B₂Pt₃Y (P6/mmm), lattice parameters set to YRu₃B₂ values | DFT (PBEsol) | density of states within about 0.2 eV of the Fermi level 0.596 states/eV per atom
PtZn2Ge (P63/mmc) | DFT-LDA | density of states within about 0.2 eV of the Fermi level 0.171 states/eV per atom
GaGe₃Ni₄ (R3) | r2SCAN meta-GGA | density of states within about 0.2 eV of the Fermi level 0.445 states/eV per atom
Ir4Hg3Si (I4/mmm) | r2SCAN meta-GGA | density of states within about 0.2 eV of the Fermi level 0.597 states/eV per atom
AlCu7 (P2/m) | DFT (PBEsol) | density of states within about 0.2 eV of the Fermi level 0.285 states/eV per atom
1T-TaS2 (P-3m1), -2.25% uniaxial strain along [11-20], other dimensions held | DFT (PBEsol) | density of states within about 0.2 eV of the Fermi level 0.479 states/eV per atom | mean Fermi velocity 5.480 10⁵ m/s
BaRh₃Zn₂ (P6/mmm), -1.2% equibiaxial strain in (0001) | HSE06 hybrid DFT (remark: doubtful: the average over energy may be far from the value at the Fermi level itself, and can even change the other way) | density of states within about 0.2 eV of the Fermi level 0.397 states/eV per atom
EuCo4P3 (P4/mmm), on the lattice of EuCu4P3 | HSE06 hybrid DFT | density of states within about 0.2 eV of the Fermi level 0.247 states/eV per atom | spin polarisation near the Fermi level 6.94 % | largest spin moment on one atom 6.863 μB
Ni₅Ru₄ (I4/mmm), lattice parameters set to Fe₄Ni₅ values | WC | density of states within about 0.2 eV of the Fermi level 1.409 states/eV per atom
SnTe₆VZr (Cm) | rVV10 | density of states within about 0.2 eV of the Fermi level 0.714 states/eV per atom | spin polarisation near the Fermi level 32.15 % | largest spin moment on one atom 1.351 μB
AgAlMo₃Ru₃ (Pmm2), [010], [001] shear strain component = +3% | r2SCAN+rVV10 | density of states within about 0.2 eV of the Fermi level 0.892 states/eV per atom | energy relative to the unstrained cell 2.135 meV/atom | shear stress 1.524 GPa
CrPV (P6̄2m), lattice parameters set to TiCrP values | DFT-LDA | density of states within about 0.2 eV of the Fermi level 1.082 states/eV per atom
Pd₂Si (I4/mmm), [100], [001] shear strain component = +2.25% | WC | density of states within about 0.2 eV of the Fermi level 0.354 states/eV per atom | energy relative to the unstrained cell 1.609 meV/atom | shear stress 1.633 GPa
AuCu₄U (F4̄3m) | DFT (PBEsol) | density of states within about 0.2 eV of the Fermi level 1.800 states/eV per atom | spin polarisation near the Fermi level 81.08 %
Fe₂MnPt (Fm3̄m) | revTPSS | density of states within about 0.2 eV of the Fermi level 0.741 states/eV per atom | mean Fermi velocity 3.203 10⁵ m/s | spin polarisation near the Fermi level -52.48 % | largest spin moment on one atom 3.107 μB
ScPd3B (Pm-3m) | LDA (VWN) | density of states within about 0.2 eV of the Fermi level 0.756 states/eV per atom
rock-salt CTa (Fm3̄m) | HSE06 hybrid DFT | density of states within about 0.2 eV of the Fermi level 0.257 states/eV per atom | mean Fermi velocity 11.69 10⁵ m/s | shear modulus (Hill average) 245.1 GPa | Young's modulus (Hill average) 597.2 GPa | elastic constant C11 788.4 GPa | elastic constant C12 135.8 GPa; vs lab value: shear modulus = 221 GPa, Young's modulus = 537 GPa (room-temperature experiment of Brown et al. 1966), C11 = 595 GPa (B1, single crystal, ultrasonics), C12 = 150 GPa (B1, single crystal, neutron data)
GaSTeTl (P3m1) | vdW-DF-C09 | density of states within about 0.2 eV of the Fermi level 0.131 states/eV per atom
Mn2CoNi4 (Imm2) | HSE12s | density of states within about 0.2 eV of the Fermi level 0.273 states/eV per atom | spin polarisation near the Fermi level -32.95 % | largest spin moment on one atom 4.000 μB
GeLa₂Ru₄Sb₃ (P4̄m2) | HSE06 hybrid DFT (remark: doubtful) | density of states within about 0.2 eV of the Fermi level 0.549 states/eV per atom
BiIn (P4/nmm), -1.2% equibiaxial strain in (100) | MS0 (remark: doubtful) | density of states within about 0.2 eV of the Fermi level 0.239 states/eV per atom | mean Fermi velocity 6.879 10⁵ m/s | energy relative to the unstrained cell 1.614 meV/atom
ScP (P-6m2), -3% uniaxial strain along [11-20] | DFT (PBEsol) | density of states within about 0.2 eV of the Fermi level 0.143 states/eV per atom | energy relative to the unstrained cell 7.133 meV/atom | uniaxial stress, positive in tension -3.998 GPa
Au₃In₂Pd₂ (C2/m) | r2SCAN meta-GGA | density of states within about 0.2 eV of the Fermi level 0.276 states/eV per atom | shear modulus (Hill average) 28.68 GPa | Young's modulus (Hill average) 80.32 GPa | Poisson's ratio (Hill average) 0.400 | longitudinal speed of sound in a polycrystal 3.519 km/s | transverse speed of sound in a polycrystal 1.435 km/s
Co₂Fe₂Mn₃ (Fmmm), 6 GPa | r2SCAN meta-GGA (remark: doubtful: the run may have ended in a false, metastable or unconverged electronic or spin state) | density of states within about 0.2 eV of the Fermi level 0.899 states/eV per atom | spin polarisation near the Fermi level 33.07 % | largest spin moment on one atom 2.685 μB
O₄Sr (P2/m) | r2SCAN meta-GGA (remark: doubtful: a missing or small moment may come from starting with too little spin, or none) | density of states within about 0.2 eV of the Fermi level 1.223 states/eV per atom
Ga2AsTe (P63/mmc) | HSE12 (remark: doubtful) | density of states within about 0.2 eV of the Fermi level 0.268 states/eV per atom
Ge₄TiV (F222) | optB88-vdW | density of states within about 0.2 eV of the Fermi level 0.461 states/eV per atom
FeMn (Cmmm), +2.4% equibiaxial strain in (010) | DFT (PBEsol) (remark: doubtful) | density of states within about 0.2 eV of the Fermi level 0.959 states/eV per atom | largest spin moment on one atom 1.524 μB | energy relative to the unstrained cell 10.12 meV/atom | mean in-plane stress, positive in tension 6.281 GPa | spin polarisation near the Fermi level -9.26 %
GeNi₆Pt (P6̄m2), FM state | LDA (VWN) | density of states within about 0.2 eV of the Fermi level 1.670 states/eV per atom | spin polarisation near the Fermi level -21.87 % | largest spin moment on one atom 0.178 μB
MnP-type PdGe (Pnma) | MS2 | density of states within about 0.2 eV of the Fermi level 0.243 states/eV per atom
Ga₅N₂Sb₃ (R3m) | r2SCAN meta-GGA | density of states within about 0.2 eV of the Fermi level 0.163 states/eV per atom
Li₄O₄Pt (I4/m) | DFT-LDA (remark: doubtful: it relaxed to a cell whose proportions differ from the given one's by over 8%) | density of states within about 0.2 eV of the Fermi level 0.757 states/eV per atom